- cubic CaIn5S8 in F-43m: r2SCAN+rVV10 modulus of rigidity 9.6 GPa, tensile modulus 27.5 GPa, Poisson's ratio σ 0.43, D_calc 4.26 g/cc, bulk modulus (K) 62.9 GPa, A^U 3.5
- cooperite (PtS): r2SCAN meta-GGA modulus of rigidity 35.7 GPa, tensile modulus 99.0 GPa, Poisson's ratio σ 0.39, D_calc 10.1 g/cc, bulk modulus (K) 136 GPa, A^U 2.9 [experiment: density 10.04 g/cm³ (298 K)]
- cubic Fe4MoRh in F-43m: r2SCAN meta-GGA modulus of rigidity 77.7 GPa, tensile modulus 205 GPa, Poisson's ratio σ 0.32, D_calc 9.27 g/cc, bulk modulus (K) 192 GPa, A^U 1.1
- triclinic N2OZr2 in P1: r2SCAN meta-GGA modulus of rigidity 99.3 GPa, tensile modulus 258 GPa, Poisson's ratio σ 0.30, D_calc 5.76 g/cc, bulk modulus (K) 212 GPa, A^U 0.03
- rhombohedral ordered Sr0.75Ca0.25Mg2 in R3m: r2SCAN meta-GGA modulus of rigidity 17.9 GPa, tensile modulus 44.2 GPa, Poisson's ratio σ 0.24, D_calc 2.24 g/cc, bulk modulus (K) 27.9 GPa, A^U 0.44
- monoclinic RuSc8Zn2 in C2/m: r2SCAN meta-GGA modulus of rigidity 32.3 GPa, tensile modulus 84.5 GPa, Poisson's ratio σ 0.31, D_calc 4.27 g/cc, bulk modulus (K) 73.6 GPa, A^U 1.2
- CrPSeS3 in C2/m: r2SCAN+rVV10 modulus of rigidity 20.7 GPa, tensile modulus 51.2 GPa, Poisson's ratio σ 0.23, D_calc 3.42 g/cc, bulk modulus (K) 26.2 GPa, A^U 3.7
- monoclinic PS5Sc6 in C2/m: r2SCAN meta-GGA modulus of rigidity 61.5 GPa, tensile modulus 153 GPa, Poisson's ratio σ 0.25, D_calc 3.56 g/cc, bulk modulus (K) 101 GPa, A^U 0.83
- cubic H16Mg6V in Fm-3m: r2SCAN meta-GGA modulus of rigidity 39.0 GPa, tensile modulus 95.7 GPa, Poisson's ratio σ 0.23, D_calc 1.73 g/cc, bulk modulus (K) 58.0 GPa, A^U 0.26
- orthorhombic Ca2Pd5Zn5 in Pmmm: r2SCAN meta-GGA modulus of rigidity 41.8 GPa, tensile modulus 110 GPa, Poisson's ratio σ 0.32, D_calc 7.50 g/cc, bulk modulus (K) 99.6 GPa, A^U 0.15
- orthorhombic Ni3YZn2 in Cmmm: r2SCAN meta-GGA modulus of rigidity 59.9 GPa, tensile modulus 156 GPa, Poisson's ratio σ 0.30, D_calc 7.64 g/cc, bulk modulus (K) 133 GPa, A^U 0.11
- monoclinic Cl2FOP in P21/c: r2SCAN+rVV10 modulus of rigidity 5.9 GPa, tensile modulus 15.0 GPa, Poisson's ratio σ 0.26, D_calc 2.20 g/cc, bulk modulus (K) 10.5 GPa, A^U 0.96
- tetragonal Au2MgPt in P4/mmm: r2SCAN meta-GGA modulus of rigidity 56.6 GPa, tensile modulus 151 GPa, Poisson's ratio σ 0.34, D_calc 15.6 g/cc, bulk modulus (K) 155 GPa, A^U 0.54
- hexagonal BFeV in P-62m: r2SCAN meta-GGA modulus of rigidity 187 GPa, tensile modulus 448 GPa, Poisson's ratio σ 0.20, D_calc 6.86 g/cc, bulk modulus (K) 249 GPa, A^U 0.24
- monoclinic O9P3Y in P21/m: r2SCAN meta-GGA modulus of rigidity 24.1 GPa, tensile modulus 63.2 GPa, Poisson's ratio σ 0.31, D_calc 2.88 g/cc, bulk modulus (K) 52.7 GPa, A^U 3.0
- tetragonal AlGaNi4Ti2 in P4/mmm: r2SCAN meta-GGA modulus of rigidity 64.4 GPa, tensile modulus 173 GPa, Poisson's ratio σ 0.34, D_calc 7.12 g/cc, bulk modulus (K) 183 GPa, A^U 1.5
- tetragonal AuFeMn2N in P4/mmm: r2SCAN meta-GGA modulus of rigidity 74.9 GPa, tensile modulus 195 GPa, Poisson's ratio σ 0.30, D_calc 10 g/cc, bulk modulus (K) 164 GPa, A^U 0.43
- monoclinic AuCa2Zn in P21/m: r2SCAN meta-GGA modulus of rigidity 16.6 GPa, tensile modulus 44.2 GPa, Poisson's ratio σ 0.33, D_calc 5.54 g/cc, bulk modulus (K) 42.3 GPa, A^U 0.39
- rhombohedral Cu6ScTi2 in R-3m: r2SCAN meta-GGA modulus of rigidity 47.7 GPa, tensile modulus 127 GPa, Poisson's ratio σ 0.33, D_calc 7.04 g/cc, bulk modulus (K) 122 GPa, A^U 0.45
- CsLuS2 in R-3m: r2SCAN+rVV10 modulus of rigidity 31.4 GPa, tensile modulus 78.0 GPa, Poisson's ratio σ 0.24, D_calc 5.66 g/cc, bulk modulus (K) 49.9 GPa, A^U 0.61
- CaRuRhGe2 in I-4m2: r2SCAN meta-GGA modulus of rigidity 60.0 GPa, tensile modulus 153 GPa, Poisson's ratio σ 0.28, D_calc 7.20 g/cc, bulk modulus (K) 112 GPa, A^U 0.27
- orthorhombic Ag3Sn: r2SCAN meta-GGA modulus of rigidity 26.3 GPa, tensile modulus 71.9 GPa, Poisson's ratio σ 0.37, D_calc 9.76 g/cc, bulk modulus (K) 89.4 GPa, A^U 0.09 [experiment: Young's modulus 78.9 GPa (nanoindentation), density 9.83 g/cm³ (aged filings)]
- Ba2IrO4 in P4/mmm: r2SCAN meta-GGA modulus of rigidity 33.4 GPa, tensile modulus 85.2 GPa, Poisson's ratio σ 0.27, D_calc 6.57 g/cc, bulk modulus (K) 62.9 GPa, A^U 0.55
- tetragonal Au2Hf2In in P42/mnm: r2SCAN meta-GGA modulus of rigidity 63.1 GPa, tensile modulus 165 GPa, Poisson's ratio σ 0.31, D_calc 14.5 g/cc, bulk modulus (K) 145 GPa, A^U 0.12
- spinel Co3O4: r2SCAN+U modulus of rigidity 88.8 GPa, tensile modulus 235 GPa, Poisson's ratio σ 0.32, D_calc 6.05 g/cc, bulk modulus (K) 220 GPa, A^U 0.46 [experiment: shear modulus 83.7 GPa (polycrystal, 295 K, resonant ultrasound spectroscopy), Young's modulus 219 GPa (polycrystal, 295 K, resonant ultrasound spectroscopy), Poisson's ratio 0.308 (polycrystal, 295 K, resonant ultrasound spectroscopy), density 6.07 g/cm³ (spinel), bulk modulus 190 GPa]
- tetragonal Ba2O5Zr2 in P4/mmm: r2SCAN meta-GGA modulus of rigidity 79.3 GPa, tensile modulus 194 GPa, Poisson's ratio σ 0.22, D_calc 6.07 g/cc, bulk modulus (K) 106 GPa, A^U 0.61
- tetragonal Ir6NiRu in P4/mmm: r2SCAN meta-GGA modulus of rigidity 210 GPa, tensile modulus 524 GPa, Poisson's ratio σ 0.25, D_calc 19.8 g/cc, bulk modulus (K) 344 GPa, A^U 0.20
- tetragonal Rh2SiTa in I4/mmm: r2SCAN meta-GGA modulus of rigidity 52.7 GPa, tensile modulus 148 GPa, Poisson's ratio σ 0.40, D_calc 12.1 g/cc, bulk modulus (K) 257 GPa, A^U 8.0
- monoclinic CaMgO6Si2 in C2/c: r2SCAN meta-GGA modulus of rigidity 44.3 GPa, tensile modulus 114 GPa, Poisson's ratio σ 0.28, D_calc 2.88 g/cc, bulk modulus (K) 73.1 GPa, A^U 3.6 [experiment: shear modulus 67 GPa (pyroxene, 300 K), Young's modulus 160.3 GPa (diopside), Poisson's ratio 0.26 (diopside, polycrystal, quasi-isotropic average), density 3.31 g/cm³ (diopside, single crystal, 298 K), bulk modulus 108 GPa (diopside, single crystal, 298 K)]
- tetragonal Al2Cu2IrNiTi2 in P-4m2: r2SCAN meta-GGA modulus of rigidity 62.5 GPa, tensile modulus 168 GPa, Poisson's ratio σ 0.34, D_calc 8.16 g/cc, bulk modulus (K) 179 GPa, A^U 2.1
- tetragonal AuGa4La2Pt3 in P-4m2: r2SCAN meta-GGA modulus of rigidity 18.7 GPa, tensile modulus 53.3 GPa, Poisson's ratio σ 0.43, D_calc 11.2 g/cc, bulk modulus (K) 120 GPa, A^U 6.1
- tetragonal La2MgOSc in P4/mmm: r2SCAN meta-GGA modulus of rigidity 34.6 GPa, tensile modulus 86.3 GPa, Poisson's ratio σ 0.25, D_calc 4.95 g/cc, bulk modulus (K) 51.2 GPa, A^U 1.3